DFT results

rhombohedral ordered Na0.2Li0.8Cl (space group R-3m) by r2SCAN → E_f -2.1 eV/atom
orthorhombic NdTe2Se (space group Cmcm) by optB86b-vdW → ρ_calc 6.87 g/cc, decomposition energy (negative if stable) -25 meV/atom, density of states at the Fermi energy 0.18 per eV per atom
tetragonal SrNdGaO4 (space group I4mm) by r2SCAN → bulk modulus K 160 GPa
hexagonal ThRhAs (space group P6_3/mmc) by r2SCAN → V/N 21 A^3/atom
TiN/HfO2 (2.75 nm)/SiO2 (0.4 nm) gate stack with 2 Sc in the cap plane, 3 vacancies in the oxygen plane, 4 vacancies in the contact plane and 1 O in the second plane by our DFT code (PBE) → VT 0.474 V, log10 of the gate leakage current density -7.49 A/cm², Qch/q 3.54 10¹²/cm², effective work function φ_eff 4.68 eV, work of separation per unit area 7.14 J/m²
(0001) rhombohedral Ca3Pb2Bi2O12 surface (space group R-3) by band alignment in G0W0 (on r2SCAN's bands) → IP (G0W0) 8.70 eV, one-shot GW electron affinity at the most stable facet 5.77 eV
Si: silicon with 1 C and 1 P added, and 3 Si removed, in charge state +1, structure de65fd by our DFT code (PBEsol) → ΔE vs. initial structure -0.33 eV
monoclinic Bi2HgS4 (space group C2/m) by r2SCAN → V/N 30 A^3/atom
(211) cubic Mg2Sn surface by r2SCAN → vacuum work function 4.1 eV
tetragonal K2CdBr2F2 (space group I4/mmm) by HSE06 → calculated band gap 4.6 eV
Na4BaO3 (space group R-3), element: Na, temperature: 600, vacancies: 2 by PET-MAD, by classical dynamics (remark: the mean slope of a curved Arrhenius plot) → activation energy of sodium self-diffusion with 2% vacancies on the sodium sublattice from molecular dynamics with a universal machine-learning interatomic potential 0.41 eV
(111) C15 LaAl2 surface by the study of adsorption in BEEF-vdW (on RPBE's structures) → BEEF-vdW error estimate for E_ads(C) 0.32 eV
tetragonal ThAu3N (space group P4/nmm) by r2SCAN → calculated band gap 0.0 eV
orthorhombic Cs2Zr11NbTe8 (space group Cmmm) by r2SCAN → ρ_calc 5.87 g/cc, decomposition energy (negative if stable) -7 meV/atom, cohesive energy per atom 4.90 eV/atom, density of states at the Fermi energy 0.47 per eV per atom
monoclinic PdAu2TiO6 (space group C2/m) by HSE06 → calculated direct gap Eg^dir 1.40 eV
silicon–germanium with 20% germanium content, grown at 700 °C and doped with gallium to 10^19.15 atoms/cm³ by VASP (PBEsol with hybrid band edges) → log₁₀(p/cm⁻³) 19.15, acceptor level EA 0.0361 eV, log10 of the number of compensating elementary charges per cm³ 12.55, solute supersaturation Δμ -0.0636 eV
Zr on nitride planes Al·Al·Al·Al·Al·Al·Al·Al·Al·Ga on GaN at +0.5% strain, In in channel plane 4 by PBEsol (remark: planes in order from the GaN) → ns 33.8 10¹²/cm², averaged barrier height φ_avg 1.42 eV, minimum nitride-plane buckling 0.55 Å, depth of the 2DEG in the channel 7.38 Å, subband splitting energy 0.963 eV
tetragonal Ti2CuCd (space group P4/nmm) by r2SCAN → V/N 16 A^3/atom
orthorhombic NaLaTi2O6 (space group Cmcm) by r2SCAN → E_f -3.3 eV/atom
beta-ZrSi (space group Cmcm), (111) surface by r2SCAN+rVV10 → γ_surf 1.8 J/m²
tetragonal LaRhSi (space group P4/nmm) by PBE → net spin moment 0.0 μ_B/atom
tetragonal ScTiCu4 (space group P4/mmm), hydrogen interstitial (H_i) by r2SCAN → binding energy Eb of one inserted H atom 0.38 eV, effective volume of one added hydrogen atom 0.7 Å³, Δμ_tot of the cell upon incorporation of a single H atom 0.00 Bohr magnetons
SnSe with 10^19.75 sodium dopant atoms per cubic centimetre, synthesized at 700 °C with the anion share set to 1 by HSE (33% exact exchange) defect energies in mass action → log₁₀(p/cm⁻³) 19.98, log10 of the number of compensating elementary charges per cm³ 16.79, log₁₀ of the solubility C_sol in cm⁻³ 20.07, solute supersaturation Δμ -0.101 eV
α-GeS by HSE06+D3 → calculated direct gap Eg^dir 1.77 eV, ρ_calc 4.10 g/cc, decomposition energy (negative if stable) -15 meV/atom; vs observed: smallest direct gap = 1.6 eV (single crystal, room-temperature absorption), density = 4.24 g/cm³ (orthorhombic)